DFT results

r²SCAN+U run on MnSn2O6 (P42/mnm) finished: swelling on filling with Li = 10.5 %, mean voltage on filling with Li = 2.68 V, energy above rivals once filled with Li = 84 meV per atom, Li atoms taken up per formula unit = 1, mean binding energy of Li in the voids = 2.68 eV
r²SCAN run on CaTaO2N (calcium tantalum oxynitride) (Pmc21), neutral N-site vacancy finished: change of the net moment by a vacancy = 0.00 μB
r²SCAN+U run on CaCoTi(PO4)3 (R3c) finished: shear modulus = 54 GPa, Young's modulus = 142 GPa
r²SCAN run on Sm2Ir3Ga9 (Cmcm), (310) surface finished: surface energy = 1.35 J/m²
revTPSS run on YZrN2 (R-3m), interstitial H finished: binding energy of one added H atom = -0.98 eV, volume that one added H atom takes up = 3.4 Å³, change of the cell's net moment with one H atom added = 0.00 μB
HSE06 run on CS2 (carbon disulfide) (Cmce) finished: theoretical least direct gap = 3.85 eV
r²SCAN run on Ba3Ag4As4 (Immm) finished: energy of formation = -0.75 eV per atom
r²SCAN run on YCu4Zn8 (I4/mmm) finished: shear modulus = 41 GPa, Young's modulus = 109 GPa
r²SCAN run on Y2Ta3Ge4(100) surface (P21/c) (remark: on (100), with the saddle 0.73 eV below the gas) finished: barrier to splitting gaseous H2O in r2SCAN = 0.00 eV
r²SCAN+rVV10 run on CaGeI4 (C2/m) finished: bulk modulus = 16 GPa
r²SCAN run on Fe4GaAl3 (P4/mmm) finished: energy of formation = -0.22 eV per atom
DD-RSH-CAM with spin-orbit coupling run on LiTaO2 (P63/mmc) finished: theoretical band gap = 2.73 eV
r²SCAN run on Cr3MnGa2 (P4/mmm) finished: net moment = 1.17 μB per atom
the study of a defect (r²SCAN+rVV10, against HSE06's band edges) run on wurtzite indium antimonide, B dopant on an In site finished: defect's formation energy in mid-gap, under the growth that favours it = 1.83 eV
r²SCAN+rVV10 run on Cu2ZnIn2S5 (Cm) finished: energy of formation = -0.69 eV per atom
the study of adsorption in HSE06+D4 (starting from r²SCAN's structures) run on La2Pd2In (P4/mbm), (001) surface finished: adsorption energy of S by HSE06+D4 = -3.828 eV
r²SCAN run on Pd13B2(1-14) surface (P-1) finished: work function = 5.05 eV
r²SCAN+D4 run on BiSb2Te3 (P-3m1) finished: elongation of the equilibrium shape = 1, flatness of the equilibrium shape = 3.01, share of the equilibrium shape on its main form of face = 59 %, mean surface energy of the equilibrium shape = 0.25 J/m², formation energy of a 5 nm particle = -0.074 eV per atom, sphericity of the equilibrium shape = 0.74
HSE06 run on NaGeTaO5 (C2/c) finished: theoretical least direct gap = 5.25 eV, theoretical band gap with spin-orbit coupling = 5.20 eV, density = 5.69 g/cm³, energy above competing phases = -25 meV/atom
r²SCAN+rVV10 run on ZrW2O8 (zirconium tungstate) (P-3m1) (remark: relaxed again to a c axis 7% shorter than its try's) finished: static permittivity = 10.3
r²SCAN run on NdTm3S6 (P21/m) finished: energy of formation = -2.42 eV per atom
HSE06 run on ordered Mg0.5Hg0.5O (R-3m) finished: theoretical least direct gap = 3.68 eV, theoretical band gap with spin-orbit coupling = 3.10 eV
r²SCAN run on Ta5Ge3 (P63/mcm) finished: theoretical band gap = 0.00 eV [experimental value: Ta5Ge3 (α, I4/mcm): band gap = 0 eV (metallic, no gap)]
HSE06 with spin-orbit coupling run on rhombohedral Bi2Te3 (R-3m) finished: excess of the least direct gap over the band gap by HSE06 with spin-orbit coupling = 0.11 eV, narrowing of HSE06's band gap by spin-orbit coupling = 0.77 eV
r²SCAN run on NpRu6Ga5 (Cmmm) finished: energy of formation = -0.39 eV per atom
r²SCAN, without spin-orbit coupling, over all directions run on AgCuAl2O4 (P-6m2) finished: mean electron mass = 0.88 electron masses
r²SCAN+rVV10 run on chalcopyrite CaGeN2(110) surface, atoms: as cut finished: semilocal ionisation energy = 5.23 eV, semilocal electron affinity = 1.71 eV
r²SCAN run on Ba2Y2O5 (Ima2) finished: theoretical band gap = 3.11 eV
r²SCAN+rVV10 run on Sc2RuRh (Fm-3m), (111) surface finished: surface energy = 2.40 J/m²
the study of adsorption in HSE06+D4 (starting from r²SCAN's structures) run on Zr6NiGa2(11-20) surface (P-62m) finished: adsorption energy of H by HSE06+D4 = -1.38 eV, adsorption energy of N by HSE06+D4 = -3.55 eV, adsorption energy of H less that of N by HSE06+D4 = 2.16 eV
r²SCAN run on InTaO4 (indium tantalate) (Pbcn) finished: volume = 11.9 Å³ per atom [experimental value: InTaO4 (P2/c): volume = 11.98 Å³/atom (diffraction)]
r²SCAN+rVV10 run on InTa2Se4 (Imm2) finished: shear modulus = 27 GPa, Young's modulus = 69 GPa